crystal	symmetry	functional	result	expt.
cubic ZrV2O7	Pa-3	DFT-HSE06	highest vibration at Γ, without the longitudinal shift, in HSE06 1071 cm⁻¹; strength of the strongest infrared line in HSE06 10822 km/mol per formula unit; strength per volume of all the infrared lines in HSE06 117.63 km/mol per Å³; share of the strongest infrared line in the strength of all, in HSE06 52 %; frequency of the strongest infrared line in HSE06 800 cm⁻¹	highest zone-centre phonon = 1023 cm⁻¹ (powder, 295 K, Raman)
Gd3GaO6	Cmc21	Meep, on r2SCAN with the gap of HSE06	wire-grid extinction ratio at 193 nm 11.2 dB; wire-grid transmittance at 193 nm 43 %	-